{"formula": "HfSnS4", "sg": "I-4", "xc": "r2SCAN", "calculated band gap [eV]": 1.90}
{"formula": "MnTe (manganese telluride)", "sg": "Cmc2₁, No. 36", "experimental value": "MnTe (hexagonal NiAs type, P63/mmc): ordered moment 4.8 μB (for Mn, neutron diffraction)", "xc": "LDA (VWN)", "largest spin moment on one atom [μB]": 3.982}